Computed values

With PBE, we obtain for cubic Mo3Co3B (space group Fd-3m) a largest spin moment on one atom of 0.920 μB.

In experiments on unstrained Mn2SiO4 (tephroite, Pnma), the ordered moment is 2.56 μB (single crystal, for Mn, 20 K, M1 site, antiferromagnetic component, in applied magnetic field, polarized neutron diffraction). With LDA, we obtain for cubic Mn2SiO4 (space group Fd-3m) (fixed Co2SiO4 cell) a largest spin moment on one atom of 3.900 μB.

Calculations on orthorhombic HfTi2VO8 (space group Pmmm) (uniaxial strain ε = +2% along [001]) with PBE yield a largest spin moment on one atom of 0.993 μB, an energy relative to the unstrained cell of 4.675 meV/atom and a uniaxial stress, positive in tension of 6.663 GPa.

As measured, NiI2 (C2/m) has an ordered moment of 1.6 μB (for Ni, 4.2 K). With rVV10, we obtain for monoclinic NiI2 (space group C2/m) a largest spin moment on one atom of 1.252 μB.

With PBEsol, we obtain for monoclinic CdCrMnO4 (space group C2/c) (sheared by +3.6% between the [100] and [010] axes) a largest spin moment on one atom of 3.548 μB, an energy relative to the unstrained cell of 2.819 meV/atom and a shear stress of 2.192 GPa.

Calculations on orthorhombic FeNbO4 (space group Cmcm) with WC yield a largest spin moment on one atom of 3.882 μB.

With PBE, we obtain for tetragonal Nb5Ni4P4 (space group I4/m) a largest spin moment on one atom of 0.000 μB.

With r²SCAN, we obtain for hexagonal BaCa2Co6O12 (space group P-6) a largest spin moment on one atom of 2.880 μB.

With r²SCAN, we obtain for K2NaMnF6 (space group I4/mmm) a largest spin moment on one atom of 3.730 μB.

Calculations on hexagonal GdAuIn (space group P-62m) (sheared by +4.5% between the [11-20] and [0001] axes) with PBE yield a largest spin moment on one atom of 6.788 μB, an energy relative to the unstrained cell of 7.626 meV/atom and a shear stress of 2.265 GPa.

Calculations on rhombohedral MnZrO3 (space group R-3) (uniaxial strain ε = -0.8% along [1-100]) with PBE yield a largest spin moment on one atom of 4.396 μB.

With WC, we obtain for monoclinic Cs2FeGaS4 (space group C2) (biaxially strained by +3% in the (001) plane) a largest spin moment on one atom of 3.524 μB.

Calculations on CsNiP3O9 (space group P-6c2) with PBE+U yield a largest spin moment on one atom of 1.850 μB.

Calculations on cubic RuCu2 (space group Fm-3m) with r2SCAN+rVV10 yield a largest spin moment on one atom of 1.652 μB.

With r²SCAN, we obtain for tetragonal Na3VF7 (space group P4/mbm) a largest spin moment on one atom of 0.960 μB.

Calculations on a free-standing 2D crystal of CdMnCl4 (-1% in-plane uniaxial strain perpendicular to the shortest lattice vector) with PBE+U yield a largest spin moment on one atom of 4.642 μB.